With WC, we obtain for the (10-10) surface plane of Ga3MnLa3Ge2 in No. 189 (18.7-Å-thick slab) (remark: not the ground state) a work function of 2.44 eV. Calculations on a sulfur-for-phosphorus substitution in Pt5TiP in No. 123 (1-in-4 replacement) with DFT-LDA (remark: doubtful: it includes the strain energy of another functional's geometry) yield a substitution energy of 1.77 eV. With r2SCAN meta-GGA, we obtain for the (10-10) surface plane of PtCo2Fe3 in No. 164 (3.5-Å-thick slab) a density of states within about 0.2 eV of the Fermi level of 0.541 states/eV per atom and a spin polarisation near the Fermi level of -41.00 %. Calculations on the (100) surface plane of AlZnPd2Sr in No. 119 (8.3-Å-thick slab) with OFR2 yield a work function of 3.70 eV. Calculations on AlGa3Sc2N6 in No. 12 with r2SCAN meta-GGA yield a computed band gap of 2.12 eV. Calculations on the neutral chromium vacancy in Fe3CrV4 in No. 123 (vs. pure elements, 32 atoms/cell) with SevenNet-0 (machine-learned potential) yield a formation energy of 1.80 eV. Calculations on the (11-20) surface plane of IrB3 in No. 187 (4.4-Å-thick slab) with DFT-LDA yield a density of states within about 0.2 eV of the Fermi level of 0.426 states/eV per atom. Calculations on the (110) surface plane of W2VSi6 in No. 139 (4.5-Å-thick slab) with r2SCAN+SOC yield a computed band gap of 0.00 eV. With MACE-MPA-0 (machine-learned potential), we obtain for Sn4ZrHfBa2O14 in No. 5 a formation energy of -2.40 eV per atom. Calculations on Cu2Co3Ru3 in No. 25 with r2SCAN meta-GGA yield a net magnetic moment of 1.05 μB per atom. Calculations on Hf3N2O3 in No. 8 with DSH yield a computed widest gap near the Fermi level of 5.029 eV and a computed gap between filled and empty levels of 5.029 eV. Calculations on the (11-20) surface plane of ZrHf2C2N in No. 164 (9.8-Å-thick slab) with r2SCAN meta-GGA yield a mean distance to the nearest neighbour of 2.184 Å, a distance between the film's outermost nuclei of 8.132 Å and a shortest distance between two atoms of 2.130 Å. With r2SCAN+D3(BJ)-ATM, we obtain for the neutral niobium vacancy in WNb2TaS8 in No. 44 (24 atoms per supercell) a density of states within about 0.4 eV of the Fermi level of 0.451 states/eV per atom. Calculations on a neutral calcium self-interstitial in portlandite (CaH2O2) (45 atoms per supercell) with r2SCAN meta-GGA yield a computed widest gap near the Fermi level of 4.294 eV and a computed gap between filled and empty levels of 0.803 eV. Calculations on a phosphorus-for-nitrogen substitution (next to 2 Ga, 3 Sc and 1 Y) in GaSc2Y3N6 in No. 8 (1-in-18 replacement) with MACE-MPA-0 (machine-learned potential) yield a substitution energy of 0.51 eV. With GAM, we obtain for Sr4O2TeSe in No. 38 a hole mass (harmonic mean over directions) of 0.481 m_e. Calculations on the (001) surface plane of MoWTa3 in No. 12 (11.1-Å-thick slab) with r2SCAN meta-GGA yield a surface energy of 3.54 J/m². Calculations on a (100)-oriented film of SnInZn2Ba (slab thickness of about 9 Å, indexed in the ordered cell, In atoms nearest the surface replaced with Tl) with SOGGA yield a work function of 3.53 eV. Calculations on InNi3Mg2 in No. 194 with DFT (PBEsol) yield a lowest optical phonon at the zone centre (negative if imaginary) of 75.61 cm⁻¹. Calculations on thorium nitride chloride (ThNCl) in No. 129 with optPBE-vdW yield a formation energy of -2.36 eV per atom. Calculations on YScO3 in Pmn21 with r2SCAN meta-GGA yield a shear modulus (Hill average) of 62.42 GPa, a Young's modulus (Hill average) of 165.5 GPa, an energy of mixing from Sc2O3 and Y2O3 in the Pnma structure of 35.53 meV/atom, a transverse speed of sound in a polycrystal of 3.471 km/s and an elastic Debye temperature of 510.8 K. Calculations on the (11-20) surface of Cs2SiH6 in P-3m1 (5.7 Å film) with HISS+SOC (remark: doubtful: it includes the strain energy of another functional's geometry) yield a surface energy of 0.28 J/m². With vdW-DF3-opt2, we obtain for TaPd3 in P63/mmc a formation energy of -0.46 eV per atom. In experiments on TaPd3 (I4/mmm), the formation enthalpy is -144.4 kJ/mol (direct synthesis calorimetry at 1473 K). With PET-OMat-S (machine-learned potential), we obtain for FeSc5 in No. 12 a volume of 21.7 Å³ per atom. Calculations on GaAl5Ag12 in No. 189 with DFT (PBEsol) yield a density of states within about 0.4 eV of the Fermi level of 0.270 states/eV per atom and an energy of mixing from Ag2Al and Ag2Ga in the P-62m structure of 0.915 meV/atom. With rVV10, we obtain for ordered GaSe0.75S0.25 in No. 26 a bulk modulus of 32 GPa. With DFT (PBEsol), we obtain for the (110) surface plane of Sn2Pb2S3Se in No. 99 (5.9-Å-thick slab) an ionization potential of 4.25 eV. Calculations on Cd4ZnS2Te3 in No. 8 with r2SCAN meta-GGA yield a mean electron effective mass of 0.11 electron masses. Calculations on a tellurium-for-sulfur substitution (next to 2 Cd and 2 Hg) in ZnHgCd2S4 in No. 115 (1-in-16 replacement) with DFT (PBEsol) yield a substitution energy of 0.62 eV. With MEAM (force field), we obtain for the (110) surface plane of VCo in No. 221 (6.1-Å-thick slab) a surface energy of 2.35 J/m². With HLE16, we obtain for KZrSe2F in P21/m (remark: doubtful) a hole mass (harmonic mean over directions) of 0.581 m_e. With SevenNet-0 (machine-learned potential), we obtain for Sr2SO5 in No. 5 a bulk modulus of 44 GPa.